[HISS+SOC] TiWS2Se2 (Cm, no. 8): theoretical band gap Eg = 0.00 eV
[TASK] CsNbO3 (R3m, no. 160): theoretical band gap Eg = 4.31 eV
[HSE] CdMn2SnO6 (R3, no. 146): net magnetic moment μ = 0.80 μB per atom
[HSE] Cu2InGaSe2S2 (Fmm2), -0.75% uniaxial strain along [010]: theoretical minimum direct band gap = 1.132 eV; vs lab value: Cu2InGaSe2S2 (alloy, I-42d): band gap 1.56 eV (nanostructure, 295 K, optical absorption)
[GGA-PBEsol] Zn3PdAg (C2/c, no. 15), pressurized to 7.5 GPa: mean atomic volume = 13.7 Å³ per atom
[DFT-LDA] BaCdSn2Se4 (C2/m, no. 12), keeping the PbCdSn2Se4 lattice: theoretical band gap Eg = 0.64 eV
[GGA-PBEsol] Mg2Cd2ZnS5 (Cm): harmonic mean of the directional hole effective masses = 0.480 m0, GH = 20.07 GPa, polycrystalline Young's modulus (Hill) = 54.38 GPa, maximum phonon frequency at Γ (simulation cell) = 354.7 1/cm, Poisson's ratio (Voigt–Reuss–Hill average) = 0.355, polycrystalline longitudinal sound velocity = 4.934 km/s
[GGA-PBEsol] Ti3RhCo2 (P4/mmm, no. 123): crystal density = 7.600 g/cm³, average distance from each atom to its closest neighbor = 2.564 Å, unit cell dimension a = 2.938 Å, c-axis lattice parameter = 9.222 Å, average Rh-site bond length (14 nearest neighbors) = 2.804 Å
[HSE] Rh5Pt (P4/mmm, no. 123), keeping the Pd5Pt lattice (remark: doubtful: it relaxed to a cell whose proportions differ from the given one's by over 8%): theoretical band gap Eg = 0.00 eV
[GGA-PBEsol] Y2ScInN4 (P4/mmm, no. 123), under biaxial strain of +3% in the (001) plane: lowest q = 0 optical phonon frequency ν_opt (minus sign if imaginary) = -247.9 1/cm
[GGA-PBEsol] WGe2 (I4/mmm, no. 139), under biaxial strain of +2% in the (001) plane, other dimensions fixed: lowest q = 0 optical phonon frequency ν_opt (minus sign if imaginary) = 152.2 1/cm
[HSE] In3Al3Sb2As4 (P3m1, no. 156), pressurized to 3 GPa: unit cell dimension a = 4.220 Å, c-axis lattice parameter = 20.64 Å, crystal density = 5.053 g/cm³, average distance from each atom to its closest neighbor = 2.533 Å, shortest bond length from Al to its first coordination sphere = 2.418 Å, distance from Al to its farthest first-shell neighbor = 2.623 Å
[HSE] MgScIrPb (F-43m, no. 216), keeping the MgScIrSn lattice: theoretical minimum direct band gap = 1.040 eV
[r²SCAN] Cu2ZnGeSe4 (I-4): harmonic mean of the directional hole effective masses = 0.154 m0
[GGA-PBEsol] Ru4Ni3PdP4 (P-43m, no. 215): mean atomic volume = 13.0 Å³ per atom
[HSE] Ti3TaO (Pm-3m, no. 221): mean atomic volume = 14.3 Å³ per atom
[HISS] O (P42/mnm, no. 136), pressurized to 1.5 GPa: net magnetic moment μ = 1.00 μB per atom
[WC] Mg2PtZn (Fm-3m, no. 225): mean atomic volume = 16.1 Å³ per atom
[PBEsol+D3(BJ)] BSF (Amm2, no. 38): formation enthalpy = -1.44 eV per atom
[HSE] Mg2Cd2HgTe5 (Imm2, no. 44), under biaxial strain of -1.6% in the (100) plane: theoretical minimum direct band gap = 1.770 eV
[r²SCAN] LiBa2CuAs2 (P-6m2, no. 187), keeping the LiBa2CuSb2 lattice: average distance from each atom to its closest neighbor = 3.020 Å, average As-site bond length (3 nearest neighbors) = 2.734 Å
[PET-MAD-S 1.6 (machine-learned potential)] Cd3HgSeS2Te (Cm): bulk modulus K = 48 GPa
[GAM] ZrTaNb4N6 (P-6m2): formation enthalpy = -0.55 eV per atom
[MACE-MPA-0 (machine-learned potential)] Cr2GaC (C2/m, no. 12): mean atomic volume = 11.1 Å³ per atom